crystal; symmetry; system; functional; remark; result; experiment
HfTaBi; P4/nmm, #129; -; DFT-r2SCAN; -; "density 12.89 g/cm³; energy above competing phases 85 meV/atom; cohesive energy 5.62 eV/atom; states at Fermi level 0.79 per eV per atom"; -
Sc17Mo3TcO35F; P1; -; DFT-r2SCAN; the magnetic order is undecided; magnetic moment 0.00 μB/atom; -
LaI2Cl; I4/m, #87; (110) facet; r²SCAN+rVV10; -; ionization potential 6.78 eV; -
Hf2TiW3; P63/mmc; (11-20) surface; DFT-r2SCAN; -; surface energy 2.81 J/m2; -
RbNbO3 (rubidium niobate); P2/c, #13; -; DFT-r2SCAN; -; volume 17.4 Å³/atom; RbNbO3 (P-1): volume = 17.27 Å³/atom (diffraction)
TlErZnS3; R-3m, #166; -; DFT-HSE06; 4f levels left out; theoretical band gap 1.99 eV; -
RbMo2O4; C2/c, #15; -; DFT-HSE06; -; theoretical band gap 0.97 eV; -
GaAlSe3; Cc; (110) surface; r²SCAN+rVV10; may be polar; surface energy 0.56 J/m2; -
Li2TiCl6; R-3, #148; -; r²SCAN+rVV10; -; "density 2.42 g/cm³; energy above competing phases -5 meV/atom; cohesive energy 3.78 eV/atom"; -
Y2Mn3Al9; Cmcm, #63; (010) facet; DFT-r2SCAN; -; work function 3.60 eV; -
ScMnCo; P4mm; -; DFT-r2SCAN; -; volume 15.6 Å³/atom; -
KLa4P3Te2; R-3m, #166; -; DFT-HSE06; -; formation energy -1.73 eV/atom; -
Pt3AlGeSi; P21/c, #14; (001) facet; DFT-r2SCAN; -; work function 4.37 eV; -
Mg6Ir2O9; P-31m, #162; -; DFT-r2SCAN; -; "density 6.59 g/cm³; energy above competing phases 161 meV/atom; cohesive energy 5.13 eV/atom"; -
FrPaS3; Pm-3m, #221; -; DD-r²SCANH with spin-orbit coupling; -; theoretical band gap 1.95 eV; -
CaZn2N2; P-3m1; neutral N vacancy; DFT-r2SCAN; -; change of the net moment by a vacancy 0.00 μB; -